First-principles data

Formula	Space group	System	Theory	Calculated band gap [eV]	observed
Bi3GaHf2	P-4m2, No. 115	-4.5% (001) biaxial strain, out-of-plane dimension fixed	HSE06 hybrid DFT	0.00	-
half-Heusler IrTaGe	-	ε_biax = -1% in the (110) plane	HISS	1.85	unstrained IrTaGe (cubic half-Heusler (LiAlSi-type), F-43m): band gap = 1.64 eV (ceramic, 300 K, UV-vis diffuse reflectance)
Zn2RhBa	R3m, No. 160	-	HSE12s+SOC	0.00	-
ZrNi6Al	P4/mmm	at 8 GPa	HSE06 hybrid DFT	0.00	-